Computed values

Calculations on IrGe (Pnma, #62) (under biaxial strain of -1% in the (001) plane) with PET-OMat-S (machine-learned potential) yield a strain energy per atom of 2.812 meV/atom and an average in-plane stress (tensile positive) of -2.853 GPa.
With r2SCAN meta-GGA, we obtain for HfZrMo4N6 (P312) (+1% biaxial strain in the (0001) plane) an a of 5.110 Å, a lattice parameter c of 5.721 Å, a ρ_calc of 9.468 g/cm³, a mean nearest-neighbour (NN) spacing of 2.206 Å, a shortest bond length from Zr to its first coordination sphere of 2.262 Å and a distance from zirconium to the furthest atom in its first coordination sphere of 2.262 Å.
With r2SCAN meta-GGA, we obtain for GaAl2B2N5 (R3m) (R3m order with 12% unlike pairs) a formation energy from the elements of -0.95 eV per atom.
With r2SCAN meta-GGA, we obtain for ordered InTe0.5S0.5 (Ima2, #46) (under uniaxial strain of +2% in the [100] direction, other dimensions fixed) a mean nearest-neighbour (NN) spacing of 2.835 Å, a shortest bond length from S to its first coordination sphere of 2.505 Å and a distance from sulfur to the furthest atom in its first coordination sphere of 2.505 Å.
Calculations on Sc2InN3 (P-3m1, #164) with MACE-MPA-0 (machine-learned potential) yield a total energy with respect to the C2/m configuration with 44% unlike-atom pairs of 14.86 meV/atom.
Calculations on Sr3HfMn2O9 (P4mm) (-0.75% biaxial strain in the (001) plane) with r2SCAN meta-GGA yield an a of 3.920 Å, a lattice parameter c of 11.65 Å, a ρ_calc of 6.446 g/cm³, a mean nearest-neighbour (NN) spacing of 2.067 Å, a shortest bond length from Sr to its first coordination sphere of 2.648 Å and a distance from strontium to the furthest atom in its first coordination sphere of 2.955 Å.
Calculations on magnesium scandium selenide (Fd-3m, #227) (constrained to the MgSc2S4 lattice) with DFT (PBE) yield a m_e* of 0.40 m_0.
With HSE06 hybrid DFT, we obtain for ordered ZnS0.8Te0.2 (R3m, #160) a computed minimum direct energy gap of 1.159 eV.
With DFT-LDA, we obtain for BaCd2P2 (P-3m1, #164) (+1.6% biaxial (0001) strain at constant perpendicular cell length) a computed minimum direct energy gap of 0.676 eV. As measured, unstrained BaCd2P2 (P-3m1) has a band gap of 1.46 eV (powder, photoluminescence).
Calculations on ordered Rh2P0.5As0.5 (R-3m, #166) with PET-OMat-S (machine-learned potential) yield an atomic volume of 15.0 Å^3/atom.
With DFT (PBEsol), we obtain for Mg4Zn3O7 (R-3m, #166) (+1.5% [0001] uniaxial strain) a hole effective mass (harmonic mean over directions) of 1.108 m_0, a strain energy per atom of 1.786 meV/atom and a uniaxial stress (tension positive) of 4.230 GPa.
Calculations on Co2Os2O7 (Fd-3m, #227) with r2SCAN meta-GGA yield a largest single-site spin moment (m_max) of 2.660 μB.
With DFT (PBE), we obtain for InB5N6 (Cm) an atomic volume of 8.0 Å^3/atom.
With DFT (PBE), we obtain for Sn4Se5S3 (Cm) (+1% uniaxial strain along [100], other dimensions held) (remark: doubtful) a hole effective mass (harmonic mean over directions) of 0.735 m_0.
With SCAN, we obtain for VMoC2 (R-3m, #166) (remark: doubtful: it includes the strain energy of another functional's geometry) a formation energy from the elements of -0.19 eV per atom.
With r2SCAN meta-GGA, we obtain for ordered In0.5Sc0.5N (P3m1, #156) (ordered P3m1 structure with 50% unlike-atom pairs) a total energy with respect to the P3m1 configuration with 25% unlike-atom pairs of 14.69 meV/atom.